Computed values

compound & space group & system & theory & remark & result & experiment \\
\hline
9R-barium ruthenate & R-3m, no. 166 & - & PET-OMat, harmonic, on a structure that the potential relaxed and DFT didn't & without LO-TO splitting & highest optical phonon frequency at Γ 587 cm^-1 & highest zone-centre phonon = 625 cm⁻¹ (9-layer polytype, single crystal, 300 K, Raman scattering) \\
bixbyite In2O3 & Ia-3 & on the r2SCAN+rVV10 structure & r2SCAN & - & high-frequency dielectric constant 4.30 & electronic permittivity = 3.95 \\